Calculated properties

Q: What does r2SCAN+rVV10 give for SnSiS4 (P-4m2) (remark: without LO-TO splitting)?
A: The ω_max(Γ) is 587 cm-1.

Q: What does GGA-PBE give for wurtzite GaN (P63mc) (+1% biaxial strain in the (0001) plane) (remark: without LO-TO splitting)?
A: The ω_max(Γ) is 649 cm-1.
As measured, unstrained GaN (P63mc) has a highest zone-centre phonon of 692 cm⁻¹ (300 K, inelastic x-ray scattering).

Q: What does GGA-PBEsol give for TiSSe (No. 187) (50% unlike-species pairs, P-6m2 ordering) (remark: doubtful: it includes the strain energy of another functional's geometry)?
A: The configurational energy relative to the ordered P-6m2 structure containing 0% unlike pairs is -7.759 meV atom⁻¹.

Q: What does GGA-PBE give for InGa3Al2P6 (No. 6) (+0.5% strain applied along the [010] axis) (remark: doubtful)?
A: The CBM effective mass is 0.21 m₀.

Q: What does GGA-PBEsol give for a sheet of LuTaS2Se2 (+0.5% biaxial strain in its plane)?
A: The average nearest-neighbor distance is 2.514 angstrom, the thickness d from the bottommost to the topmost atom is 3.040 angstrom, the shortest Se–neighbor distance in the first coordination shell is 2.570 angstrom and the first-shell Se bond distance (max.) is 2.774 angstrom.

Task: estimate the PET-MAD-S 1.6 (machine-learned potential) result for RbTlF4 (P4/mbm) (remark: without LO-TO splitting).
Answer: ω_max(Γ) 528 cm-1

Q: What does GGA-PBE give for MgAlLuO4 (No. 107)?
A: The formation energy per atom is -2.4 eV atom⁻¹.

Q: What does PBE+D3 give for ordered In0.25Ga0.75Sb (No. 25)?
A: The cell volume per atom is 31 Å^3/atom.